Q: What does a learned potential, harmonic, on a structure that the potential relaxed and DFT didn't give for Ca8PbCu7F32 in Cmmm (element: Pb)?
A: The lowest Γ-point optical phonon frequency from a machine-learned potential (negative if imaginary) is 35 cm⁻¹, the ω_max(Γ) (MLIP, no LO-TO splitting) is 532 cm⁻¹, the minimum phonon frequency over cell-doubling q-points with a machine-learned interatomic potential (negative values denote imaginary frequencies) is 26 cm⁻¹, the imaginary soft-mode frequency from an ML potential (most negative value, 0 if none) is 0 cm⁻¹, the highest phonon frequency from a machine-learned interatomic potential is 557 cm⁻¹ and the ⟨ω_ph⟩ (ML potential) is 264 cm⁻¹.

Q: What does a learned potential, harmonic, on a structure that the potential relaxed and DFT didn't give for Ba2HfZrPd4 in P4/mmm?
A: The lowest Γ-point optical phonon frequency from a machine-learned potential (negative if imaginary) is 49 cm⁻¹, the ω_max(Γ) (MLIP, no LO-TO splitting) is 178 cm⁻¹, the minimum phonon frequency over cell-doubling q-points with a machine-learned interatomic potential (negative values denote imaginary frequencies) is 27 cm⁻¹, the imaginary soft-mode frequency from an ML potential (most negative value, 0 if none) is 0 cm⁻¹, the highest phonon frequency from a machine-learned interatomic potential is 190 cm⁻¹ and the ⟨ω_ph⟩ (ML potential) is 101 cm⁻¹.

Task: estimate the a learned potential, harmonic, on a structure that the potential relaxed and DFT didn't result for Ge2SiSe4Br4 in P2221.
Answer: lowest Γ-point optical phonon frequency from a machine-learned potential (negative if imaginary) 21 cm⁻¹, ω_max(Γ) (MLIP, no LO-TO splitting) 502 cm⁻¹, minimum phonon frequency over cell-doubling q-points with a machine-learned interatomic potential (negative values denote imaginary frequencies) 10 cm⁻¹, imaginary soft-mode frequency from an ML potential (most negative value, 0 if none) 0 cm⁻¹, highest phonon frequency from a machine-learned interatomic potential 508 cm⁻¹ and ⟨ω_ph⟩ (ML potential) 167 cm⁻¹

Q: What does a learned potential, harmonic, on a structure that the potential relaxed and DFT didn't give for MnAl7Nb8O31F in No. 6 (element: F)?
A: The lowest Γ-point optical phonon frequency from a machine-learned potential (negative if imaginary) is 71 cm⁻¹, the ω_max(Γ) (MLIP, no LO-TO splitting) is 968 cm⁻¹, the minimum phonon frequency over cell-doubling q-points with a machine-learned interatomic potential (negative values denote imaginary frequencies) is 47 cm⁻¹, the imaginary soft-mode frequency from an ML potential (most negative value, 0 if none) is 0 cm⁻¹, the highest phonon frequency from a machine-learned interatomic potential is 1036 cm⁻¹ and the ⟨ω_ph⟩ (ML potential) is 428 cm⁻¹.

Task: estimate the a learned potential, harmonic, on a structure that the potential relaxed and DFT didn't result for CaBe8N6 in No. 12.
Answer: lowest Γ-point optical phonon frequency from a machine-learned potential (negative if imaginary) 158 cm⁻¹, ω_max(Γ) (MLIP, no LO-TO splitting) 1079 cm⁻¹, minimum phonon frequency over cell-doubling q-points with a machine-learned interatomic potential (negative values denote imaginary frequencies) 102 cm⁻¹, imaginary soft-mode frequency from an ML potential (most negative value, 0 if none) 0 cm⁻¹, highest phonon frequency from a machine-learned interatomic potential 1134 cm⁻¹ and ⟨ω_ph⟩ (ML potential) 588 cm⁻¹

Task: estimate the a learned potential, harmonic, on a structure that the potential relaxed and DFT didn't result for GdGe39AsSe32S7 in No. 1 (element: Gd).
Answer: lowest Γ-point optical phonon frequency from a machine-learned potential (negative if imaginary) 36 cm⁻¹, ω_max(Γ) (MLIP, no LO-TO splitting) 249 cm⁻¹ and highest phonon frequency from a machine-learned interatomic potential 296 cm⁻¹

Task: estimate the a learned potential, harmonic, on a structure that the potential relaxed and DFT didn't result for Ca10LaPd10F63 in No. 143.
Answer: lowest Γ-point optical phonon frequency from a machine-learned potential (negative if imaginary) 19 cm⁻¹, ω_max(Γ) (MLIP, no LO-TO splitting) 690 cm⁻¹, imaginary soft-mode frequency from an ML potential (most negative value, 0 if none) 0 cm⁻¹, highest phonon frequency from a machine-learned interatomic potential 695 cm⁻¹, ⟨ω_ph⟩ (ML potential) 303 cm⁻¹ and upper-to-lower edge frequency ratio of the lowest phonon band gap (machine-learning potential, 1 if no gap) 1.21

Measurements on MgAl2O4 (cubic spinel, Fd-3m) find a highest zone-centre phonon of 768 cm⁻¹ (single crystal, confocal Raman).
Task: estimate the a learned potential, harmonic, on a structure that the potential relaxed and DFT didn't result for calcium ferrite-type MgAl2O4 (element: Mg).
Answer: lowest Γ-point optical phonon frequency from a machine-learned potential (negative if imaginary) 121 cm⁻¹, ω_max(Γ) (MLIP, no LO-TO splitting) 877 cm⁻¹, minimum phonon frequency over cell-doubling q-points with a machine-learned interatomic potential (negative values denote imaginary frequencies) 93 cm⁻¹, imaginary soft-mode frequency from an ML potential (most negative value, 0 if none) 0 cm⁻¹, highest phonon frequency from a machine-learned interatomic potential 958 cm⁻¹ and ⟨ω_ph⟩ (ML potential) 469 cm⁻¹

Q: What does a learned potential, harmonic, on a structure that the potential relaxed and DFT didn't give for Pt31GeS32 in Imm2?
A: The lowest Γ-point optical phonon frequency from a machine-learned potential (negative if imaginary) is 39 cm⁻¹, the ω_max(Γ) (MLIP, no LO-TO splitting) is 483 cm⁻¹, the minimum phonon frequency over cell-doubling q-points with a machine-learned interatomic potential (negative values denote imaginary frequencies) is 23 cm⁻¹, the imaginary soft-mode frequency from an ML potential (most negative value, 0 if none) is 0 cm⁻¹, the highest phonon frequency from a machine-learned interatomic potential is 483 cm⁻¹ and the ⟨ω_ph⟩ (ML potential) is 256 cm⁻¹.

Task: estimate the a learned potential, harmonic, on a structure that the potential relaxed and DFT didn't result for LaSn22SbO48 in No. 35.
Answer: lowest Γ-point optical phonon frequency from a machine-learned potential (negative if imaginary) -52 cm⁻¹, ω_max(Γ) (MLIP, no LO-TO splitting) 818 cm⁻¹, minimum phonon frequency over cell-doubling q-points with a machine-learned interatomic potential (negative values denote imaginary frequencies) -54 cm⁻¹, imaginary soft-mode frequency from an ML potential (most negative value, 0 if none) -54 cm⁻¹ and highest phonon frequency from a machine-learned interatomic potential 822 cm⁻¹

Task: estimate the a learned potential, harmonic, on a structure that the potential relaxed and DFT didn't result for NaGdZn6V16O48 in No. 5.
Answer: lowest Γ-point optical phonon frequency from a machine-learned potential (negative if imaginary) -76 cm⁻¹, ω_max(Γ) (MLIP, no LO-TO splitting) 983 cm⁻¹, minimum phonon frequency over cell-doubling q-points with a machine-learned interatomic potential (negative values denote imaginary frequencies) -74 cm⁻¹, imaginary soft-mode frequency from an ML potential (most negative value, 0 if none) -76 cm⁻¹ and highest phonon frequency from a machine-learned interatomic potential 987 cm⁻¹

Task: estimate the a learned potential, harmonic, on a structure that the potential relaxed and DFT didn't result for BaLuO2H in P31.
Answer: lowest Γ-point optical phonon frequency from a machine-learned potential (negative if imaginary) 48 cm⁻¹, ω_max(Γ) (MLIP, no LO-TO splitting) 1464 cm⁻¹, minimum phonon frequency over cell-doubling q-points with a machine-learned interatomic potential (negative values denote imaginary frequencies) 27 cm⁻¹, imaginary soft-mode frequency from an ML potential (most negative value, 0 if none) 0 cm⁻¹, highest phonon frequency from a machine-learned interatomic potential 1486 cm⁻¹ and ⟨ω_ph⟩ (ML potential) 370 cm⁻¹